DFT results

Formula; Symmetry; System; Functional; Remark; Result; measured
TaRu5Al4; P4/mmm; -; PET-OMat-S (machine-learned potential); -; "elastic constant C44 105.0 GPa; Poisson's ratio (Hill average) 0.280; longitudinal speed of sound in a polycrystal 6.060 km/s; transverse speed of sound in a polycrystal 3.352 km/s; elastic Debye temperature 460.0 K"; -
B2PAs; P-4m2; under 12 GPa; DD-RSH-CAM; -; calculated smallest direct gap 1.918 eV; -
MoTe2; P-6m2; -; r2SCAN+rVV10; -; volume 26.6 Å³/atom; MoTe2 (P63/mmc): volume = 24.96 Å³/atom (diffraction)
β-NaN3; -; -; MS-PBEl; -; volume 15.6 Å³/atom; -
Zn2Ca2SrP4; C2/m; -; MACE-MPA-0 (machine-learned potential); -; "transverse speed of sound in a polycrystal 3.136 km/s; elastic Debye temperature 371.9 K"; -
Te2P2S; R-3m; -; LDA; -; "hole mass (harmonic mean over directions) 0.210 m_e; shear modulus (Hill average) 30.17 GPa; Young's modulus (Hill average) 74.17 GPa; elastic constant C11 138.3 GPa; elastic constant C12 27.40 GPa"; -
Zn2Ni3Fe3C2; Fmmm; -; PBEsol+DMFT; -; "largest lasting moment of a d shell in the paramagnet 1.369 μB; largest instantaneous moment of a d shell 2.091 μB; mass enhancement of the quasiparticles 2.913"; -
MgSiO3 post-perovskite; Cmcm; -; r2SCAN+D4; -; calculated band gap 6.12 eV; MgSiO3 (enstatite, Pbca): band gap = 8.8 eV (300 K, normal-incidence specular reflectance)
AsSeCl; P3m1; -; rVV10; -; bulk modulus 34 GPa; -
SnPb3S4; C2/m; (001)-plane biaxial strain: -1.5%; r2SCAN; -; volume 25.6 Å³/atom; -
Mg4Sr4SiGe3; Pm; -; r2SCAN; -; energy of formation -0.59 eV/atom; -
NdTeSe2O; P4/nmm; -; HSE06; -; net moment 0.61 μB/atom; -
AlGa3As2Sb2; Pmm2; -; LDA; -; volume 25.0 Å³/atom; -
VMgO3; Cmcm; -3% uniaxial deformation along [001]; HSE06+BSE; -; "binding energy of the lowest direct exciton 3.307 eV; energy of the lowest bright exciton 2.929 eV"; -
In5GaN2Bi4; C2; -; rVV10; doubtful: it includes the strain energy of another functional's geometry; energy of formation 0.16 eV/atom; -
TiSe; P-6m2; -; MACE-MPA-0 (machine-learned potential); -; highest zone-centre vibration of the computed cell 217.9 cm⁻¹; -
Sn6Cu3NiCo2; R-3; under 12 GPa; HSE06; -; calculated band gap 0.00 eV; -
NbAlO4; Cmmm; (100)-plane biaxial strain: +2%, cell clamped out of plane; HSE06; -; "mean distance to the nearest neighbour 1.966 Å; shortest distance from Al to its first shell of neighbours 1.946 Å; longest distance from Al to its first shell of neighbours 2.011 Å"; -
Tl2AlZn3Y3La3; Imm2; -; r2SCAN+SOC; -; volume 26.5 Å³/atom; -
HgMnIn2F6; Fm-3m; -; HSE06; -; mean electron mass 1.41 m_e; -
IrSiSe; P21/c; -; r2SCAN; -; mean electron mass 0.41 m_e; -
HfSr4Ge3O12; P-1; -; HSE06; -; calculated band gap 4.03 eV; -
BaSeWO6; P3; -; LDA; -; calculated smallest direct gap 3.417 eV; -
Rb3TeF; Pm-3m; -; r2SCAN; -; lowest optical phonon at the zone centre (negative if imaginary) 49.59 cm⁻¹; -
Ru2BaSiP; I4mm; -; PBEsol; -; "lowest optical phonon at the zone centre (negative if imaginary) 100.3 cm⁻¹; resistivity from phonons at 300 K (in the basal plane) 23.05 μΩ cm; resistivity from phonons at 300 K (along c) 13.76 μΩ cm; electron-phonon coupling constant λ 0.239; electrons' mean free path at 300 K 10.94 nm"; -
AgBSe2; I-42d; -; HSE06; -; mean electron mass 0.35 m_e; -
ZnSe; P63/mmc; -; LDA; -; volume 17.9 Å³/atom; ZnSe (F-43m): volume = 22.55 Å³/atom (diffraction)
epsilon-SnAg3; Pmmn; (001)-plane biaxial strain: -1%; HSE06; -; volume 18.9 Å³/atom; unstrained SnAg3 (Pmmn): volume = 18.49 Å³/atom (diffraction)
MgAgBO3; P-1; -; mTASK; -; mean electron mass 0.52 m_e; -
RhRuZrAg; F-43m; -; WC; -; "density of states within about 0.2 eV of the Fermi level 1.139 states/eV per atom; mean Fermi velocity 2.481 10⁵ m/s"; -
HgCd2S2Te; Imm2; -; Stillinger-Weber (force field); -; volume 27.5 Å³/atom; -
CdSrMgMoO6; F-43m; -; HSE06; -; volume 11.9 Å³/atom; -